Calculated properties

SnO₂ (C222₁, No. 20); PBE+U (remark: doubtful); hole effective mass (harmonic mean over directions) 6.155 m_0
HfN (F-43m), -2.4% biaxial strain in the (001) plane; DFT-PBEsol; ρ_calc 11.37 g/cc; mean nearest-neighbor separation 2.091 Å; shortest Hf–neighbor distance in the first coordination shell 2.091 Å; first-shell Hf bond distance (max.) 2.091 Å; lattice strain Δd/d0 of the (001) planes 2.456 % [lab value: unstrained HfN (Fm-3m): density 13.8 g/cm³]
B1 AlAs; DFT-r2SCAN; atomic volume 18.2 Å^3/atom [lab value: AlAs (F-43m): volume 22.67 Å³/atom (diffraction)]
SnHf₃O₈ (Amm2, No. 38); DFT-PBEsol; calculated smallest valence-to-conduction band gap at the same k-point 3.062 eV
PbSr (Cmcm, No. 63), -1% uniaxial strain along [100]; DFT-PBEsol; first-shell Sr bond distance (max.) 4.013 Å; mean transverse normal strain 0.253 %
GeSi2O6 (C2), -1.2% uniaxial strain along [100]; DFT-HSE06; calculated smallest valence-to-conduction band gap at the same k-point 6.722 eV
ZrGeSi₄N₈ (Pm, No. 6); HSE06@PBE; calculated smallest valence-to-conduction band gap at the same k-point 3.994 eV
MoNbSe₃Te (P3m1, No. 156); r²SCAN+rVV10; density of states within about 0.2 eV of the Fermi energy 0.532 states/eV per atom
Cd₃SSeTe (I4mm, No. 107); DFT-PBEsol; E_form -0.38 eV atom⁻¹
B2 GaCo (Pm-3m, No. 221), -4.5% biaxial strain in the (001) plane; DFT-r2SCAN; atomic volume 11.3 Å^3/atom [lab value: unstrained GaCo (Pm-3m): volume 11.98 Å³/atom (diffraction)]
HgTe (P3221), +1.5% biaxial strain in the (0001) plane; PBE+D3; atomic volume 30.9 Å^3/atom [lab value: unstrained HgTe (F-43m): volume 33.50 Å³/atom (diffraction)]
wurtzite GaP, +1.2% uniaxial strain along [11-20]; GFN1-xTB (tight binding); atomic volume 22.7 Å^3/atom [lab value: unstrained GaP (F-43m): volume 20.24 Å³/atom (diffraction)]
ordered WS₀.₂₅Se₁.₇₅ (P3m1, No. 156); PBE+D3(BJ); unit-cell edge length a 3.262 Å; lattice parameter c 25.40 Å; ρ_calc 9.368 g/cc; mean nearest-neighbor separation 2.514 Å
CdBaOSe (Pm, No. 6); DFT-PBE (remark: doubtful: the result may have an error that comes from the set-up or the analysis); average distance from the Cd site to the atoms in its nearest-neighbour shell 2.361 Å
MoW₃TeSe₇ (Pm, No. 6), +3% biaxial strain in the (001) plane; PBE+D3(BJ); unit-cell edge length a 6.159 Å; cell length b 3.398 Å; lattice parameter c 12.31 Å; ρ_calc 8.568 g/cc; mean nearest-neighbor separation 2.570 Å; shortest Se–neighbor distance in the first coordination shell 2.511 Å
Ni₆FeMn (P4/mmm, No. 123), +1% biaxial strain in the (100) plane; PET-OMat-S (machine-learned potential); E_strain 1.519 meV atom⁻¹; average in-plane stress (σxx + σyy)/2 (tensile > 0) 2.147 GPa